We ran rev-vdW-DF2 on B2 AlRu and found that its mean atomic volume is 13.4 Å3/atom. Experiment gives AlRu (Pm-3m) a volume of 13.39 Å³/atom (diffraction).

We ran LDA on WReS4 (P-6m2) and found that its mean atomic volume is 16.7 Å3/atom.